MS-PBEl gives rhombohedral Se5 Sn7 Te2 [R-3m] a calculated energy gap of 0.00 eV. DFT-HSE06 predicts that Ni2GeSi [P21] has a calculated energy gap of 0.00 eV. BLYP predicts that orthorhombic As1 Hg1 P1 Sr2 [Cmc2_1] has a calculated energy gap of 0.24 eV. N12-SX predicts that FeSi-type ruthenium monosilicide ([110] axis strained uniaxially by +2.4%) has a calculated energy gap of 0.78 eV. Experiment gives unstrained RuSi (P213) a band gap of 0.31 eV (activated resistivity). DFT (LDA) predicts that triclinic C8H10N2O6 [P1] ([100] axis strained uniaxially by +1.2%) has a calculated energy gap of 2.46 eV. M06-SX gives monoclinic Cr4 Mo3 [C2/m] (ε_biax = +2.25% in the (001) plane) a calculated energy gap of 0.00 eV. DFT-HSE06 gives Sr3Ga2As4 [C2/c] (-1.6% biaxial strain in the (100) plane) a calculated energy gap of 1.38 eV. DFT-HSE06 gives Be2Cd3Se2Te3 [R3m] a calculated energy gap of 1.43 eV. HSE06+D3(BJ) predicts that trigonal Hf5 S2 Se6 Te2 [P3m1] (ε_biax = +2.4% in the (0001) plane) has a calculated energy gap of 0.33 eV. HISS predicts that orthorhombic B3 Zr2 [Cmcm] ([001] axis strained uniaxially by -1%) has a calculated energy gap of 0.00 eV. DFT (LDA) gives tetragonal Li1 Pd1 V2 [P4/mmm] a calculated energy gap of 0.00 eV. DFT-r2SCAN gives cubic cerium gallate (CeGaO3) [Pm-3m] a calculated energy gap of 0.82 eV. DFT (LDA) gives orthorhombic Cu2 Ga1 Ni3 [Cmmm] ([001] axis strained uniaxially by +2%) a calculated energy gap of 0.00 eV. DFT-HSE06 predicts that tetragonal As2 O1 Sc2 Tl2 [I4/mmm] (in the unit cell of K2Sc2As2O) has a calculated energy gap of 0.00 eV. DFT (LDA) predicts that tetragonal As2 Hf1 Si2 Zr1 [P4mm] (in the unit cell of HfZrGe2As2) has a calculated energy gap of 0.00 eV. OFR2 gives rhombohedral C8 Mo1 Si6 Ti1 [R3m] (at p = 20 GPa) a calculated energy gap of 0.00 eV. PBEsol+DMFT gives orthorhombic Ir1 Ni1 Pt1 [Imma] (at p = 4.5 GPa) a calculated energy gap of 0.00 eV. DFT-r2SCAN gives cubic Cd3 Sn1 Te4 [Pm-3m] (+0.75% shear, axes [110] and [001]) a calculated energy gap of 0.00 eV. HISS gives rhombohedral Hf2 N5 Nb1 Zr2 [R-3m] a calculated energy gap of 0.00 eV. GW (G0W0@HSE06) gives chalcopyrite silver aluminum selenide a calculated energy gap of 2.61 eV. Measurements on it find a band gap of 2.55 eV. DFT-PBEsol gives monoclinic Ag1 Bi3 O6 [P2/m] (in the unit cell of CuBi3O6) a calculated energy gap of 0.70 eV. MS-B86bl predicts that orthorhombic Pt1 Rh3 V2 [Cmmm] (+4.5% shear, axes [010] and [001]) has a calculated energy gap of 0.00 eV. WC gives hexagonal Ag1 Al1 Mg2 [P6_3/mmc] (in the unit cell of Mg2CuAl) a calculated energy gap of 0.00 eV. MN12-SX predicts that Ba3GaO [Pm-3m] has a calculated energy gap of 0.00 eV. DFT (LDA) predicts that cubic Al1 Be1 Ir1 Zr1 [F-43m] has a calculated energy gap of 0.47 eV. DFT-HSE06 gives monoclinic cadmium pyroniobate (Cd2Nb2O7) [C2/m] (in the unit cell of Ca2Nb2O7) a calculated energy gap of 4.82 eV. DFT-PBEsol predicts that tetragonal Au5 Ta1 [P4/mmm] ([100] axis strained uniaxially by +0.75%) has a calculated energy gap of 0.00 eV. DFT-HSE06 gives trigonal Ca1 I1 N1 Sr1 [P-3m1] (P3m1 ordering, 50% unlike pairs) a calculated energy gap of 3.02 eV. r²SCAN-L gives tetragonal Nb8 V1 [I4/mmm] a calculated energy gap of 0.00 eV. DFT (LDA) predicts that MnPtCu2 [P4/mmm] (at 10 GPa) has a calculated energy gap of 0.00 eV. RS-DDH predicts that pyrochlore-type indium disilicate (at p = 5 GPa) has a calculated energy gap of 4.60 eV. M05 gives tetragonal barium tungstate a calculated energy gap of 7.57 eV.